{"compound": "trigonal MnRaTeO₆", "space_group": "P312", "method": "HSE", "largest single-site spin moment (m_max) [Bohr magnetons]": 2.938}
{"compound": "rhombohedral ordered Sr₀.₅Ca₀.₅SO₄", "space_group": "R3̄", "system": "+1.6% [0001] uniaxial strain", "method": "HSE12", "calculated E_g [eV]": 8.6}
{"compound": "orthorhombic CdK₂Ge", "space_group": "Cmcm", "system": "cell parameters taken from K₂CdSn", "method": "GGA-PBEsol", "remark": "doubtful: the gap is so narrow that the bands may be crossed or inverted", "calculated E_g (direct) [eV]": 0.387}
{"compound": "tetragonal HgCdAgBSe₄", "space_group": "I4̄", "method": "evGW0@r²SCAN", "calculated E_g (direct) [eV]": 0.768}
{"compound": "ZnIn8", "space_group": "I4/mmm", "method": "SevenNet-l3i5 (machine-learned potential)", "E_f [eV atom⁻¹]": 0.0}
{"compound": "tetragonal MnSrP", "space_group": "P4/nmm", "system": "at p = 1.5 GPa", "method": "DFT-LDA", "net magnetization [μ_B/atom]": 0.4}
{"compound": "monoclinic C₂H₆Zn", "space_group": "P2₁/c", "system": "at p = 2 GPa", "method": "r²SCAN+D4", "calculated E_g (direct) [eV]": 4.904}
{"compound": "IrCu6", "space_group": "C2/m", "method": "MACE-MPA-0 (machine-learned potential)", "E_f [eV atom⁻¹]": 0.1}
{"compound": "cubic Ag₇Ir", "space_group": "Fm3̄m", "system": "at p = 6 GPa", "method": "GGA-PBEsol", "V/N [Å3/atom]": 16}
{"compound": "CeMnFeGe2", "space_group": "I-4m2", "method": "GGA-PBEsol", "calculated E_g [eV]": 0.0}
{"compound": "tetragonal ZnSe", "space_group": "P4₂/mnm", "system": "under biaxial strain of -1.5% in the (100) plane", "method": "r²SCAN", "V/N [Å3/atom]": 24, "measured": "unstrained ZnSe (F-43m): volume 22.76 Å³/atom (diffraction)"}
{"compound": "Ti3AlN", "space_group": "Pm-3m", "system": "-3% biaxial strain in the (111) plane", "method": "r²SCAN", "V/N [Å3/atom]": 14}